Calculated properties

Task: estimate the DFT-PBEsol result for ilmenite-type ZnTiO₃ (space group R3̄).
Answer: V/N 10.2 Å³ per atom

Task: estimate the BEEF-vdW result for ordered Ba₀.₇₅Sr₀.₂₅Ir (space group Pm).
Answer: V/N 30.9 Å³ per atom

Q: What does rev-vdW-DF2 give for PbClI (space group P3m1)?
A: The V/N is 36.3 Å³ per atom.

Task: estimate the DFT-PBEsol result for CsRb₃Ir₂Cl₂Br₁₀ (space group Pmm2).
Answer: V/N 30.3 Å³ per atom

Measurements on TaSn2 (Fddd) find a volume of 22.04 Å³/atom (diffraction).
Task: estimate the PET-MAD-S 1.6 (machine-learned potential) result for intermetallic TaSn₂ (space group Fddd).
Answer: V/N 22.4 Å³ per atom

Task: estimate the DFT-PBEsol result for HfRh2Al5 (space group I4/mmm).
Answer: V/N 15.2 Å³ per atom

Task: estimate the DFT-HSE06 result for intermetallic YLu₂Sc₃Pd₆ (space group Immm).
Answer: V/N 19.4 Å³ per atom

Q: What does DFT-PBEsol give for AlGeO₃ (space group P3̄1m)?
A: The V/N is 11.7 Å³ per atom.

Q: What does DFT-HSE06 give for Zn₂AlIn₃Si₂N₈ (space group C2)?
A: The V/N is 12.1 Å³ per atom.

Q: What does PET-OMat-S (machine-learned potential) give for barium tungsten iron phosphide (BaWFeP₂) (space group I4̄m2)?
A: The V/N is 20.0 Å³ per atom.

Q: What does DFT-r2SCAN give for ScIrO4 (space group P21/c)?
A: The V/N is 11.1 Å³ per atom.

Experiment gives K2UO4 (I4/mmm) a volume of 17.62 Å³/atom (diffraction).
Q: What does DFT-HSE06 give for K2UO4 (space group I4/mmm)?
A: The V/N is 17.8 Å³ per atom.

Task: estimate the DFT-r2SCAN result for tin bismuth antimonide (SnBi₂Sb) (space group C2/m).
Answer: V/N 31.7 Å³ per atom

Task: estimate the DFT-HSE06 result for Ti₃Si₂Ge₄ (space group C2).
Answer: V/N 15.0 Å³ per atom

When Y2Al3Si2 (C2/m) is measured, the volume is 19.11 Å³/atom (293 K, diffraction).
Q: What does DFT-PBEsol give for yttrium aluminum silicide (Y₂Al₃Si₂) (space group C2/m)?
A: The V/N is 18.7 Å³ per atom.

Q: What does DFT-r2SCAN give for CaPbSn₂Te₃S (space group C2/m)?
A: The V/N is 31.5 Å³ per atom.